Calculated properties

dititanium carbide (R-3m, No. 166), (11-20)-oriented surface, thickness t = 6.1 Å; PET-OMAD-S (machine-learned potential); specific surface energy 2.9 J m-2
rhombohedral Bi (R-3m), (11-20) surface, 13.7 Å film; optB88-vdW; work function φ 4.3 eV [measured: Bi (R-3m): work function = 4.35 eV (polycrystal)]
ordered GaP0.2As0.8 (R3m, No. 160), (11-20)-oriented surface, thickness t = 4.0 Å; LDA; electron affinity (EA) 3.8 eV
Pb3S2Se (P-3m1, No. 164), (10-10)-oriented surface, thickness t = 3.7 Å; HSE03; computed Eg 1.2 eV
potassium tantalate (C2/m, No. 12); SevenNet-l3i5 (machine-learned potential); volume per atom 16 Å³/atom [measured: KTaO3 (Pm-3m): volume = 12.69 Å³/atom (298 K, diffraction)]
graphite (carbon) (P6_3/mmc, No. 194), two-dimensional (2D) nanosheet, 4-layer-thick film; rev-vdW-DF2 (remark: doubtful); work function φ 4.5 eV [measured: C (graphene, P63/mmc): work function = 4.39 eV (monolayer, threshold X-PEEM)]
2H-tin disulfide, two-dimensional (2D) nanosheet, layer count 1; optB88-vdW; formation energy per atom -0.4 eV atom⁻¹
tin monosulfide (Pnma, No. 62), (010)-oriented surface, thickness t = 8.1 Å; PBE; electron affinity (EA) 4.0 eV [measured: SnS (Pnma): electron affinity = 3.65 eV (single crystal, 300 K, XPS and IPES)]
MoSeTe (Cm), sheet, 1 layer; PBE+D3(BJ); cleaving energy 0.5 J m-2
Mo3SSe3Te2 (Cm); PBE+D3(BJ); average interlayer spacing 6.573 Å
Al3PAsSb (P3m1, No. 156), Si at the Al position (next to 3 As and 1 Sb), 16.7% Si doping; PBEsol+D3(BJ); computed HOMO-LUMO gap 0.000 eV
K2PtCl6-type Rb2WCl6; SCAN (remark: doubtful: the average over energy may be far from the value at the Fermi level itself, and can even change the other way); mean density of states in a window of roughly ±0.4 eV centred on EF 0.777 states/eV per atom
Li3N-type sodium nitride; r2SCAN; mean density of states in a window of roughly ±0.4 eV centred on EF 0.109 states/eV per atom
B1 indium nitride, Si at the N position, substituted fraction x = 1/16; PBEsol (remark: doubtful: the moment doesn't fit the electron count, so bands are partly filled on this k-mesh); total magnetization of the cell 0.778 Bohr magnetons; largest atomic spin magnetic moment 0.089 Bohr magnetons
WMoS3Se (Cm, No. 8); LDA (remark: doubtful); electron effective mass m* 0.66 mₑ
TaNbN (P4/nmm, No. 129), (100)-oriented surface, thickness t = 7.8 Å; PBE+rVV10L (remark: doubtful: it includes the strain energy of another functional's geometry); specific surface energy 2.7 J m-2